Computed values

vdW-DF3-opt1 predicts that a sheet of In2PbF4 [I4/mmm] (1 layer) has a computed band gap of 2.9 eV.
r²SCAN+D3(BJ)-ATM predicts that ScLa3I4Br4 [Cm] has a computed band gap of 0.0 eV.
r²SCAN+D3(BJ) gives Ga2Mg2S2Se3 [P-3m1] a computed band gap of 1.2 eV.
HSE06 hybrid DFT gives a free-standing 2D crystal of GeSe [R-3m] (1-layer slab) a computed band gap of 3.0 eV. Measurements on GeSe (Pnma) find a band gap of 1.26 eV (nanostructure, 4 layers, diffuse reflectance).
HSE06+D3 gives a free-standing 2D crystal of SnZr4Se10 [C2/m] (N = 2 layers) a computed band gap of 1.0 eV.
HISS gives BaRuIrAs2 [I-4m2] a computed band gap of 0.0 eV.
HSEsol gives a (100) surface slab of Au6Pd2Hf (thickness t ≈ 12 Å (ordered-cell indices), Cu substitution at the outermost Au sites) a computed band gap of 0.0 eV.
HSE06 hybrid DFT gives Al7BSb8 [Imm2] a computed band gap of 0.8 eV.
DFT-LDA predicts that InCuGeSe4 [C2] has a computed band gap of 0.6 eV. Experimentally, InCuGeSe4 (tetragonal) has a band gap of 1.26 eV.
r2SCAN meta-GGA gives Au5Cu [P2/m] a computed band gap of 0.0 eV.
HSE06 hybrid DFT gives a (010) surface slab of TaFeSr2O6 (approx. thickness 11 Å, S instead of the outermost O) (remark: doubtful: the result may owe much to the strain of another method's geometry) a computed band gap of 0.8 eV.
vdW-DF-cx gives Hg2OS [I-42d] a computed band gap of 0.0 eV.
HSE06 hybrid DFT gives tetragonal perovskite NbSrO3 [I4/mcm] a computed band gap of 0.0 eV.
PBE0+SOC predicts that In2CS [P-4m2] has a computed band gap of 1.9 eV.
HSE06 hybrid DFT gives Cs2HgBr [Cmcm] a computed band gap of 0.0 eV.
DFT (PBEsol) gives the (110) surface of LaNiBi [F-43m] (11.7 Å film) (remark: doubtful: the gap is so narrow that the bands may be crossed or inverted) a computed band gap of 0.1 eV.
TM predicts that SnPdAuAg (11-20) [P3m1] (6.2 Å thick) has a computed band gap of 0.0 eV.
HSE06 hybrid DFT predicts that SnScTe (101) [P4/nmm] (11.1 Å thick) has a computed band gap of 0.0 eV.
r2SCAN meta-GGA predicts that CuAu2Sr (10-10) [R-3m] (5.1 Å thick) has a computed band gap of 0.0 eV.
HSE06 hybrid DFT predicts that La3NPSb (010) [P2_1/m] (12.9 Å thick) has a computed band gap of 0.8 eV.
HSE06 hybrid DFT gives LaAs2 (010) [P2_1/c] (10.2 Å thick) a computed band gap of 0.0 eV.
r2SCAN meta-GGA predicts that RbK2I3 [Immm] has a computed band gap of 4.5 eV.
HISS+SOC predicts that Bi5SbS4Te5 [Cm] has a computed band gap of 0.3 eV.
HSE12s gives GaNi2Y2 (100) [Immm] (4.1 Å thick) a computed band gap of 0.0 eV.